DFT results

According to DFT (r2SCAN), GaInS<sub>5</sub>Te (P1, triclinic) has a heat of formation of -0.4 eV atom⁻¹.
According to DFT (PBEsol), Ba2SrCd2 (P-3m1) (on the lattice of Ba2SrIn2) has an out-of-plane (c-axis) ρλ product of 17.18 10⁻¹⁶ Ω m².
At the HSE12s level, rhombohedral potassium metaniobate (+1% biaxial strain in the (11-20) plane) shows a calculated VBM–CBM gap of 3.9 eV.
At the DFT (r2SCAN) level, AgAl<sub>2</sub>CuSe<sub>4</sub> (I-42m, tetragonal) shows a θ<sub>D</sub>^el of 257.8 K.
According to MACE-MPA-0 (machine-learned potential), Er3InO (Pm-3m) has a longitudinal wave velocity of the polycrystalline aggregate of 3.909 km s⁻¹, a transverse elastic wave velocity in the polycrystal of 2.330 km s⁻¹ and a θ<sub>D</sub>^el of 274.9 K.
At the PBEsol+U level, BeMgSe<sub>6</sub>Zn<sub>4</sub> (P3m1, trigonal) shows a harmonic mean of the directional hole effective masses of 0.395 m0.
At the vdW-DF-cx level, Cu<sub>3</sub>Ni<sub>4</sub> (R3, rhombohedral) shows a magnetic moment per atom of 0.2 μ_B/atom.
At the DFT (PBEsol) level, SbZn<sub>2</sub> (P6<sub>3</sub>/mmc, hexagonal) (on the lattice of Au2Sb) shows a DOS near E<sub>F</sub> (about ±0.2 eV) of 0.417 states/eV per atom, a Drude plasma energy ħω_p averaged over directions of 7.974 eV, a free-carrier plasma energy in the ab plane of 7.136 eV, a c-axis unscreened plasma energy of 9.429 eV, a bulk resistivity × MFP, directional mean of 9.010 10⁻¹⁶ Ω m² and a product of resistivity and electron mean free path in the ab plane of 11.14 10⁻¹⁶ Ω m².
At the SevenNet-0 (machine-learned potential) level, Ca3AsFBr2 (P4/mmm, no. 123) shows a lowest zone-center optical phonon frequency (negative if imaginary) of -165.5 cm⁻¹.
According to DFT (PBEsol), Al<sub>2</sub>Ga<sub>2</sub>InP<sub>5</sub> (I-4m2, tetragonal) has a calculated VBM–CBM gap of 1.2 eV.
At the DFT (r2SCAN) level, Zn3Sn2SiP6 (C2) (on the lattice of Zn3SiGe2P6) shows a calculated minimum direct band gap of 1.295 eV.
At the DFT (PBEsol) level, Ca<sub>2</sub>MgSe<sub>3</sub> (P-3m1, trigonal) shows a volume of 24 Å³ per atom.
At the MACE-MPA-0 (machine-learned potential) level, CdHgZn4Se2Te4 (C2) shows a transverse elastic wave velocity in the polycrystal of 1.768 km s⁻¹ and a θ<sub>D</sub>^el of 189.7 K.
According to SevenNet-l3i5 (machine-learned potential), BiLu<sub>2</sub>Te (R-3m, rhombohedral) has a G<sub>VRH</sub> of 19.72 GPa, a VRH Young's modulus of 51.96 GPa, an elastic stiffness c11 of 76.93 GPa, an elastic stiffness c12 of 30.56 GPa, an elastic stiffness c13 of 40.30 GPa and an elastic stiffness c33 of 54.10 GPa.
According to DFT (PBEsol), atokite (Pd<sub>3</sub>Sn) has a lowest zone-center optical phonon frequency (negative if imaginary) of 113.7 cm⁻¹.
At the DFT (PBEsol) level, HfMo<sub>2</sub>N<sub>4</sub>Ti (P2/m, monoclinic) shows a volumetric mass density of 9.682 g/cm^3, a mean nearest-neighbour distance of 2.158 angstrom, a lattice constant a of 4.963 angstrom, a length of lattice vector b of 2.904 angstrom, a c of 5.644 angstrom and a conventional unit cell angle β of 90.05 °.
According to r2SCAN+rVV10, CrPb<sub>2</sub> (P6<sub>2</sub>22, hexagonal) (remark: not the ground state) has a DOS near E<sub>F</sub> (about ±0.2 eV) of 0.508 states/eV per atom, a spin polarization near E<sub>F</sub> of 9.86 % and a maximum spin magnetic moment on a single atom of 4.254 μ_B.
At the DFT (LDA) level, MgO<sub>2</sub>Zn (R3m, rhombohedral) (at 10 GPa) shows a calculated VBM–CBM gap of 1.8 eV. In the lab, MgO2Zn (alloy, P63mc) shows a band gap of 4.5 eV (film).
At the DFT (r2SCAN) level, L12 MnPt<sub>3</sub> (-0.8% biaxial strain in the (110) plane) shows a lowest zone-center optical phonon frequency (negative if imaginary) of 119.0 cm⁻¹.
At the PET-OMat-S (machine-learned potential) level, Au3Ga2B (Pmm2) shows a volume of 17 Å³ per atom.
According to DFT (PBEsol), C<sub>3</sub>Lu<sub>2</sub>N<sub>6</sub> (R32, rhombohedral) (+1.5% biaxial strain in the (10-10) plane) has a volume of 15 Å³ per atom. In the lab, unstrained C3Lu2N6 (R32) shows a volume of 15.16 Å³/atom (293 K, diffraction).
At the SG4 level, Sr2ZnCd3Al2Si2 (C2) shows a DOS near E<sub>F</sub> (about ±0.2 eV) of 0.244 states/eV per atom.
At the r2SCAN+SOC level, ε-Cu<sub>3</sub>Sn (Pmmn, orthorhombic) shows a volume of 14 Å³ per atom. When it is measured, the volume is 14.05 Å³/atom (diffraction).
According to hybrid DFT (HSE06), CuAu-ordered CGSe has a calculated minimum direct band gap of 0.980 eV. Experimentally, CuGaSe2 (chalcopyrite, I-42d) has a band gap of 1.64 eV (direct).